Computed values

| Formula | Space group | Case | Theory | Result | experiment |
|---|---|---|---|---|---|
| Rb₂NaInF₆ | Fm-3m, no. 225 | - | HSE06 | calculated direct band gap 7.80 eV | - |
| SrBiFeTiO₆ | Pc, no. 7 | transition: Néel | HSE06 fit to orders | mean-field Néel temperature T_N from HSE06 energy mapping 544 K; Curie-Weiss temperature from HSE06 energy mapping -585 K; magnon band width W_mag (HSE06 fit to spin configurations) 56 meV; HSE06 magnon velocity vm by the energy-mapping method 23.6 km/s | - |
| AuGaO2 | R-3m | - | the RPA on a second structure type (on r2SCAN's orbitals) | relative energy ΔE of the chalcopyrite structure (RPA) 329 meV per atom; absolute energy difference with respect to the chalcopyrite polymorph in the random-phase approximation 329 meV per atom | - |
| Cu₂HgBr₄ | I-42m, no. 121 | - | HSE06 | calculated bandgap 1.51 eV | - |
| FeWO₄Cl | P4/nmm, no. 129 | - | r2SCAN+U+rVV10 | magnetization M 0.00 Bohr magnetons per atom | - |
| rutile SnO₂ (100) | P4₂/mnm, no. 136 | - | r2SCAN | specific surface energy 1.46 J m⁻² | - |
| ThCo₂Ni₃ | Cmmm, no. 65 | - | r2SCAN | magnetization M 0.57 Bohr magnetons per atom | - |
| Sr3Al2O6 | P21/c | - | diffusion Monte Carlo on cohesion (with LDA's fixed nodes, against r2SCAN) | cohesive energy correction ΔE_coh from diffusion quantum Monte Carlo -0.10 eV/atom | - |
| BaCaGe (100) | Pnma, no. 62 | - | r2SCAN | specific surface energy 0.57 J m⁻² | - |
| chalcopyrite CdSnAs₂ (312) | I-42d, no. 122 | - | r2SCAN+rVV10 | specific surface energy 0.79 J m⁻² | - |
| Cu3PSe4 | Pmn21 | (010) surface | r2SCAN | specific surface energy 0.23 J m⁻² | - |
| FeAl₆ | Cmcm, no. 63 | - | OFR2 | crystallographic density Dx 3.53 g/cc; DOS at EF 0.341 per eV per atom | density 3.407 g/cm³ (X-ray) |
| BaCuSn₂ (150) | Cmcm, no. 63 | - | r2SCAN | specific surface energy 0.62 J m⁻² | - |
| orthorhombic LaYO₃ | - | - | r2SCAN | volume 15.3 Å³ per atom | - |
| Sb₂Se₅ | Fdd2, no. 43 | - | r2SCAN+rVV10 | rigidity modulus 11 GPa; E 27 GPa | - |
| Fe2TiGa | Fm-3m | - | OFR2 | volume 11.9 Å³ per atom | volume 12.54 Å³/atom (diffraction) |